At the GGA-PBE level, wurtzite Si0.5Ge0.5 (P63mc, #186) (-2.4% biaxial strain in the (0001) plane, other dimensions held) (remark: without LO-TO splitting) shows a top zone-centre optical mode of 420 cm^-1. Experiment gives Si0.5Ge0.5 (diamond-type random alloy, Fd-3m) a highest zone-centre phonon of 490 cm⁻¹ (film, 300 K, Raman scattering).

According to MACE-MPA-0 (machine-learned potential), BaSrPb2O6 (P4/mmm, #123) (remark: without LO-TO splitting) has a top zone-centre optical mode of 615 cm^-1.

According to DFT-LDA, BaSrTi2O6 (Amm2, #38) (+3% biaxial strain in the (001) plane) (remark: without LO-TO splitting) has a top zone-centre optical mode of 653 cm^-1.

According to MACE-MPA-0 (machine-learned potential), Ba2TiReO6 (Fm-3m) (remark: without LO-TO splitting) has a top zone-centre optical mode of 648 cm^-1.

According to r2SCAN meta-GGA, zinc-blende CdTe (+2% biaxial strain in the (111) plane) (remark: without LO-TO splitting) has a top zone-centre optical mode of 133 cm^-1. In the lab, unstrained CdTe (F-43m) shows a highest zone-centre phonon of 141 cm⁻¹ (Raman scattering).

At the PET-OMAD-S+D3(BJ) (machine-learned potential) level, In3GaTe2Se2 (P3m1) (remark: without LO-TO splitting) shows a top zone-centre optical mode of 253 cm^-1.

According to GGA-PBEsol, Ge3Si (R3m) (+2.4% biaxial strain in the (11-20) plane) (remark: without LO-TO splitting) has a top zone-centre optical mode of 380 cm^-1.

According to r2SCAN meta-GGA, L10 PdZn (P4/mmm, #123) (+2% uniaxial strain along [100]) (remark: without LO-TO splitting) has a top zone-centre optical mode of 201 cm^-1.

According to GGA-PBEsol, K3TaO8 (I-42m, #121) (remark: without LO-TO splitting) has a top zone-centre optical mode of 903 cm^-1. When K3TaO8 (I-42m) is measured, the highest zone-centre phonon is 833 cm⁻¹ (powder, room-temperature Raman).

According to PET-MAD-S 1.6 (machine-learned potential), CaZn2P2 (P-3m1, #164) (remark: without LO-TO splitting) has a top zone-centre optical mode of 295 cm^-1.

At the PW91 level, rock-salt PbSe (Fm-3m, #225) (-0.8% biaxial strain in the (001) plane) (remark: without LO-TO splitting) shows a top zone-centre optical mode of 54 cm^-1. When unstrained PbSe (Fm-3m) is measured, the zone-centre TO phonon is 44 cm⁻¹ (300 K).

According to r2SCAN meta-GGA, hexagonal close-packed Ru (-3.6% biaxial strain in the (11-20) plane, other dimensions held) (remark: without LO-TO splitting) has a top zone-centre optical mode of 332 cm^-1.